First-principles data

formula & space group & case & measured & functional & remark & result \\
\hline
SnGePbSi$_5$ & Cm & point defect $\mathrm{Vac_{Sn}}^{0}$, 32-atom supercell & - & GGA-PBEsol & - & density of states within about 0.4 eV of the Fermi level 0.270 states/eV per atom \\
Hf$_2$TaRu & P4/mmm & - & - & PET-MAD-S 1.6 (machine-learned potential) & - & shear modulus (Hill average) 76.64 GPa; Young's modulus (Hill average) 196.2 GPa; elastic constant C11 258.8 GPa; elastic constant C12 111.6 GPa; elastic constant C13 102.5 GPa; elastic constant C33 200.6 GPa \\
Pt$_2$SSe$_3$ & Pm & sheet, 2 monolayers & - & rVV10 & - & cleavage energy 0.54 J/m2 \\
Ti$_3$Pt$_2$NiSi$_3$ & P3m1 & - & - & r2SCAN+rVV10 & - & volume 15.9 Å³/atom \\
Hf2MoWO10 & Pm & - & - & SCAN & - & energy of mixing from HfWO5 and HfMoO5 in the Pm structure -0.218 meV/atom \\
HfSe3 & P21/m & Ag substituting for Se (site 2 of 3), 1 in 24 & - & HSE06 & - & calculated gap between filled and empty levels 0.000 eV \\
Ti$_2$PtCuAl$_2$ & P$\bar{6}$m2 & point defect $\mathrm{Mn_{Ti}}$, 1/16 substitution & - & HSE06 & doubtful: the cells may be in different spin or electronic states, so their differences needn't come from the stated change & substitution energy -1.34 eV \\
InGa4P2Sb3 & Cm & - & - & r²SCAN & doubtful: the average over energy may be far from the value at the Fermi level itself, and can even change the other way & density of states within about 0.4 eV of the Fermi level 0.025 states/eV per atom \\
AuPO$_4$ (gold(III) phosphate) & C2/c & - & - & HSE06 & - & calculated band gap 3.56 eV \\
ZrTiGe$_2$Te$_2$ & P4mm & - & - & GGA-PBEsol & - & bulk modulus 100 GPa \\
CaY$_2$O$_2$ & I4/mmm & - & - & HSE06 & - & density of states within about 0.2 eV of the Fermi level 0.406 states/eV per atom \\
LiCdPSe$_4$ & I$\bar{4}$ & - & - & r²SCAN & - & lattice constant a 6.274 Å; lattice constant c 9.678 Å \\
Li3YAs2 & P-3m1 & (11-20) surface, 12.6 Å film & - & HSE06 & - & surface energy 0.93 J/m2 \\
LaNiGe$_2$(001) surface & Pnma & 5.2 Å slab & - & GGA-PBEsol & - & surface energy 1.28 J/m2 \\
V$_3$W$_3$Mo$_2$ & Immm & - & - & PET-OMat-S (machine-learned potential) & - & shear modulus (Hill average) 79.34 GPa; Young's modulus (Hill average) 214.6 GPa; Poisson's ratio (Hill average) 0.353; longitudinal speed of sound in a polycrystal 5.293 km/s; transverse speed of sound in a polycrystal 2.526 km/s; elastic Debye temperature 343.2 K \\
manganese aluminium boride MAB phase & - & - & ordered moment = 0.71 μB (for Mn, at 1.6 K, by neutron diffraction) & HSE06 & - & density of states within about 0.4 eV of the Fermi level 0.127 states/eV per atom; spin polarisation near the Fermi level 71.47 %; largest spin moment on one atom 0.623 μB \\